Task: estimate the HSE06 result for tetragonal Ag1 Se2 Y1 (P-42_1m).
Answer: computed band gap 1.86 eV

Q: What does HSE06 give for rhombohedral Fe2 Se3 (R-3c) (remark: doubtful)?
A: The computed band gap is 0.36 eV.

Task: estimate the HSEsol result for the (010) surface of Sc2InN3 (Pmmn) (6.8 Å film).
Answer: computed band gap 2.16 eV

Task: estimate the PBEsol result for the (100) face of tetragonal ordered In0.6Ga0.4Te (I4/mmm) (8.6 Å thick).
Answer: computed band gap 0.00 eV

Q: What does HSE06 give for Pd4NiPt4 (I4/mmm)?
A: The computed band gap is 0.00 eV.

Q: What does HSE06 give for the (100) face of monoclinic Au2 In7 Sr3 (C2/m) (10.0 Å thick)?
A: The computed band gap is 0.00 eV.

Q: What does HSE06 give for the (100) face of tetragonal Au1 Cu1 Ni2 (I-4m2) (5.5 Å thick)?
A: The computed band gap is 0.00 eV.

Q: What does BLYP+U+SOC give for orthorhombic ordered EuZn2Si0.5Ge1.5 (Amm2)?
A: The computed band gap is 0.00 eV.

Task: estimate the HSE06 result for monoclinic Mn1 O8 Ti3 (Cm).
Answer: computed band gap 2.56 eV

Q: What does DD-PBE0 give for orthorhombic ordered Sr0.5Ca0.5Y2O4 (Amm2)?
A: The computed band gap is 5.34 eV.

Q: What does HSE06 give for the (110) face of tetragonal Ga3 Ir2 Pd1 (P4/mmm) (10.3 Å thick)?
A: The computed band gap is 0.00 eV.

Q: What does HISS+SOC give for the (001) face of monoclinic Br4 Cl2 Ti1 Tl2 (C2/m) (11.7 Å thick)?
A: The computed band gap is 3.18 eV.

Task: estimate the HSE06 result for the (100) face of orthorhombic Ag1 Bi1 In1 (Immm) (6.2 Å thick).
Answer: computed band gap 0.00 eV

Q: What does HSE06 give for trigonal Li1 Rh1 S2 (P-3m1)?
A: The computed band gap is 1.96 eV.

Task: estimate the r2SCAN result for monoclinic ordered Ti2Si0.5Ge0.5WC4 (Cm).
Answer: computed band gap 0.00 eV

Task: estimate the HSE06 result for the (100) surface of CdZn4S5 (Imm2) (5.8 Å film).
Answer: computed band gap 3.32 eV
Experimentally, CdZn4S5 (alloy, F-43m) has a band gap of 3.25 eV (film, 190 nm, optical absorption).